| formula | symmetry | case | functional | result | measured |
|---|---|---|---|---|---|
| orthorhombic LiFeVO4 | Cmcm | - | r²SCAN+U | volume 11.0 Å³ per atom | - |
| triclinic Cd2Mn5Fe2S10 | P-1 | - | r²SCAN+rVV10 | largest atomic moment 4.24 μB; magnetisation 0.00 T; lead of parallel spins over the best other order -99 meV per magnetic atom | - |
| orthorhombic LaRe4Si2 | Cmmm | - | r2SCAN | energy of formation -0.47 eV per atom | - |
| Na2GeO3 | C2/m | - | HSE06 | theoretical band gap 5.07 eV | - |
| cubic barium metatantalate (BaTa2O6) | Fm-3m | temperature: 1200 | PET-MAD corrected by r²SCAN | mean linear thermal expansion from 300 K to 1200 K in dynamics under a potential corrected by DFT 6.9 10⁻⁶/K; largest less least expansion among the cell's axes, from 300 K to 1200 K, in dynamics under a potential corrected by DFT 0.0 10⁻⁶/K; size of the mean linear thermal expansion from 300 to 1200 K 6.9 10⁻⁶/K | - |
| CsBi2F7 | Cc | no spin | r2SCAN | volume 18.0 Å³ per atom | - |
| rhombohedral Na5AuAs2 | R-3m | - | r²SCAN+rVV10 | density 4.19 g/cm³; cohesive energy 2.50 eV/atom | - |
| scheelite-type strontium chromate(VI) | - | - | HSE06 | theoretical band gap 3.85 eV | SrCrO4 (P21/c): band gap 2.44 eV (powder, UV-visible diffuse reflectance) |
| orthorhombic FeVO3 | Pna21 | - | r2SCAN | largest atomic moment 3.55 μB; magnetisation 0.00 T; lead of parallel spins over the best other order -145 meV per magnetic atom | FeVO3 (phase not stated): saturation moment per atom 0.03 μB (4.2 K, at 11 kG, weak net moment, vibrating coil magnetometer) |
| orthorhombic RbAlBr4 | Pnma | - | r²SCAN+rVV10 | volume 34.7 Å³ per atom | - |
| tetragonal LuYO2I2 | P4mm | - | r²SCAN+rVV10 | energy of formation -3.00 eV per atom | - |
| ZnTe | F-43m | - | HSE06 | theoretical band gap 2.15 eV | band gap 2.26 eV (cubic, 300 K) |
| orthorhombic V4WO13 | Pmm2 | - | HSE06 | theoretical least direct gap 3.06 eV | - |
| hexagonal TiCrAlC | P-6m2 | - | r2SCAN | density 4.59 g/cm³; cohesive energy 5.30 eV/atom; states at Fermi level 0.278 per eV per atom | - |
| cubic rubidium trifluorocadmate | - | - | PBE0 | theoretical band gap 5.96 eV | - |
| hexagonal TaMnB | P-62m | - | r2SCAN | density 12.49 g/cm³; energy above competing phases 19 meV/atom; cohesive energy 6.36 eV/atom; states at Fermi level 0.35 per eV per atom | - |